Computed values

monoclinic NiRu₃Ge₄ (Pm, No. 6)
functional: r2SCAN meta-GGA
volume: 14.4 Å³ per atom

YNaO2 (P63/mmc)
functional: MACE-MPA-0 (machine-learned potential)
volume: 17.4 Å³ per atom
observed: YNaO2 (C2/c): volume = 13.62 Å³/atom (diffraction)

cubic TlSc₃O (Pm3̄m, No. 221)
functional: r2SCAN meta-GGA
volume: 17.5 Å³ per atom

tetragonal AlZn₇Eu₂ (P4̄m2, No. 115)
functional: DFT (PBEsol)
volume: 18.5 Å³ per atom

chalcopyrite SnZnP₂
functional: HSE06 hybrid DFT
volume: 22.7 Å³ per atom

orthorhombic Ge₂N₂O (Cmc2₁, No. 36), under uniaxial strain of +0.75% in the [100] direction
functional: PET-MAD-S 1.6 (machine-learned potential)
volume: 13.8 Å³ per atom
observed: unstrained Ge2N2O (Cmc21): volume = 13.68 Å³/atom (diffraction)

monoclinic PbK₂Cl₄ (C2/m, No. 12), (001) plane strained biaxially by +1.6%
functional: r2SCAN meta-GGA
volume: 31.9 Å³ per atom

monoclinic PdLaMg (C2/m, No. 12), under an applied pressure of 2 GPa
functional: PET-OMAD-S (machine-learned potential)
volume: 23.1 Å³ per atom

ZnP2 (R3m), -1% biaxial strain in the (11-20) plane
functional: DFT (PBEsol)
volume: 15.3 Å³ per atom
observed: unstrained ZnP2 (P43212): volume = 19.82 Å³/atom (diffraction)

trigonal TeAsI (P3m1, No. 156)
functional: rev-vdW-DF2
volume: 31.8 Å³ per atom

tetragonal HfCrF₆ (I4/mmm, No. 139), FM spin arrangement
functional: LDA+U
volume: 16.5 Å³ per atom

Ba2TiMoO6 (Fm-3m)
functional: DFT (PBEsol)
volume: 12.7 Å³ per atom

orthorhombic Pd₂Co (Pnma, No. 62)
functional: DFT (PBEsol)
volume: 13.4 Å³ per atom

tetragonal Ti₃Sr₂BaO₉ (P4/mmm, No. 123), (100) plane strained biaxially by +1%
functional: DFT (PBEsol)
volume: 12.2 Å³ per atom

tetragonal Rh₂MnIn (P4/mmm, No. 123)
functional: DFT (PBEsol)
volume: 14.9 Å³ per atom

tetragonal Ni₅FeAs (P4/mmm, No. 123)
functional: DFT (PBEsol)
volume: 11.7 Å³ per atom

tetragonal Ag₂CaSi₂ (I4/mmm, No. 139)
functional: r2SCAN+rVV10
volume: 18.8 Å³ per atom

rhombohedral NiPd₄ (R3̄m, No. 166), alternating spin-up and spin-down (112̄0) planes
functional: BEEF-vdW
volume: 15.0 Å³ per atom

orthorhombic Ga₂IrO₆ (Pnnm, No. 58), under uniaxial strain of -2% in the [100] direction
functional: r2SCAN meta-GGA
volume: 10.7 Å³ per atom

tetragonal PtNi₄Pd₄ (I4/mmm, No. 139)
functional: r2SCAN meta-GGA
volume: 13.2 Å³ per atom

CH3N3O2Se (P-1)
functional: r2SCAN+D3(BJ)
volume: 11.6 Å³ per atom

InPS (C2/m)
functional: r2SCAN+D3(BJ)
volume: 24.9 Å³ per atom

monoclinic WCuPb₂O₆ (C2/m, No. 12)
functional: r2SCAN meta-GGA
volume: 13.0 Å³ per atom

triclinic AuAg₃S₆ (P1, No. 1)
functional: r2SCAN meta-GGA
volume: 20.9 Å³ per atom

tetragonal Sn₃CuO₄ (P4mm, No. 99), (001) plane strained biaxially by +1%
functional: rev-vdW-DF2
volume: 16.8 Å³ per atom

monoclinic Ga₃Ag₂Y₂ (C2/m, No. 12)
functional: r2SCAN+rVV10
volume: 19.8 Å³ per atom

tetragonal AlAu₂Cu₅ (I4/mmm, No. 139)
functional: r2SCAN+SOC
volume: 13.3 Å³ per atom

monoclinic ordered Hf₀.₂₅Ti₀.₇₅O₂ (C2/m, No. 12)
functional: GFN1-xTB (tight binding)
volume: 9.7 Å³ per atom

orthorhombic V₄TaZr (Pmma, No. 51)
functional: DFT (PBEsol)
volume: 15.3 Å³ per atom

monoclinic K₃SiTe₃ (C2/m, No. 12)
functional: r2SCAN meta-GGA
volume: 37.8 Å³ per atom
observed: volume = 37.13 Å³/atom (diffraction)

tetragonal Ge₂W (I4/mmm, No. 139)
functional: HSE03
volume: 15.0 Å³ per atom

monoclinic PdPt₂IrSi₄ (Pm, No. 6)
functional: DFT (PBEsol)
volume: 14.6 Å³ per atom